{"compound": "BaSr₂CaTe₄", "space_group": "Cmmm", "method": "DFT (r2SCAN)", "theoretical bandgap [eV]": 1.99}
{"compound": "Mg6ZnSe3Te4", "space_group": "R3m", "method": "hybrid DFT (HSE06)", "theoretical bandgap [eV]": 2.57}
{"compound": "B3 CaTe", "method": "DD-r2SCANH", "theoretical bandgap [eV]": 4.62, "lab value": "CaTe (Fm-3m): optical gap = 4.1 eV"}
{"compound": "FeCd₂Ag", "space_group": "P4/mmm", "system": "(001) in-plane biaxial strain of +3%", "method": "hybrid DFT (HSE06)", "theoretical bandgap [eV]": 0.00}
{"compound": "TiRuAl4", "space_group": "Amm2", "method": "hybrid DFT (HSE06)", "theoretical bandgap [eV]": 0.00}
{"compound": "Li₃Pb", "space_group": "Fm3̄m", "system": "under an applied pressure of 3 GPa", "method": "AM05", "theoretical bandgap [eV]": 0.00}
{"compound": "CoCuGa₂", "space_group": "I4̄m2", "method": "SCAN", "theoretical bandgap [eV]": 0.00}
{"compound": "TiSnO₄", "space_group": "I4̄m2", "method": "hybrid DFT (HSE06)", "theoretical bandgap [eV]": 3.93}
{"compound": "ScAgO₂", "space_group": "P6₃/mmc", "system": "under an applied pressure of 12 GPa", "method": "hybrid DFT (HSE06)", "theoretical bandgap [eV]": 3.60, "lab value": "ScAgO2 (R-3m) at ambient pressure: optical gap = 3.8 eV (powder, diffuse reflectance)"}
{"compound": "HfTi₂NbN₄", "space_group": "Pmm2", "method": "DFT (PBEsol)", "theoretical bandgap [eV]": 0.00}
{"compound": "Sb₄S₃SeTe₂", "space_group": "R3m", "system": "+1.8% shear deformation between [112̄0] and [11̄00]", "method": "HSE06+D3(BJ)", "theoretical bandgap [eV]": 0.31}
{"compound": "Sr2MgP2", "space_group": "Cmc21", "method": "DFT (r2SCAN)", "theoretical bandgap [eV]": 1.65}
{"compound": "Ni₂CuAl", "space_group": "I4/mmm", "system": "+1% biaxial strain in (001), no Poisson relaxation", "method": "DFT (r2SCAN)", "theoretical bandgap [eV]": 0.00}
{"compound": "BaCaTe2", "space_group": "P4/mmm", "method": "r2SCAN+SOC", "theoretical bandgap [eV]": 1.69}
{"compound": "Pt2Ag3Au3", "space_group": "Fmmm", "method": "hybrid DFT (HSE06)", "theoretical bandgap [eV]": 0.00}
{"compound": "ReTiMoS₆", "space_group": "P3m1", "method": "PBEsol+DMFT", "theoretical bandgap [eV]": 0.00}
{"compound": "MgHgO₂", "space_group": "R3̄m", "method": "evGW0@r2SCAN", "theoretical bandgap [eV]": 3.33}
{"compound": "Sb₃GaN₂As₂", "space_group": "Amm2", "system": "at the lattice parameters of In₃GaN₂As₂", "method": "hybrid DFT (HSE06)", "theoretical bandgap [eV]": 0.00}
{"compound": "cubic BAs", "space_group": "F-43m", "system": "at 3 GPa", "method": "r2SCAN+D4", "theoretical bandgap [eV]": 1.34, "lab value": "BAs (zincblende, F-43m) at ambient pressure: band gap = 1.82 eV"}
{"compound": "PbSnSSe", "space_group": "R3m", "system": "under an applied pressure of 0.5 GPa", "method": "hybrid DFT (HSE06)", "theoretical bandgap [eV]": 0.31}
{"compound": "Zr₂SnS₅Se", "space_group": "P3m1", "system": "under an applied pressure of 2 GPa", "method": "r2SCAN+D3(BJ)", "theoretical bandgap [eV]": 0.70}
{"compound": "GaSbSSe2", "space_group": "P3m1", "method": "HSE06+D3(BJ)", "theoretical bandgap [eV]": 0.22}
{"compound": "β-MoB", "space_group": "Cmcm", "system": "+3.6% biaxial strain in the (100) plane", "method": "HSEsol", "theoretical bandgap [eV]": 0.00, "lab value": "unstrained MoB (β, Cmcm): band gap = 0 eV (metallic, no gap)"}
{"compound": "Ga₃AlN₃P", "space_group": "R3m", "method": "M05", "theoretical bandgap [eV]": 1.74}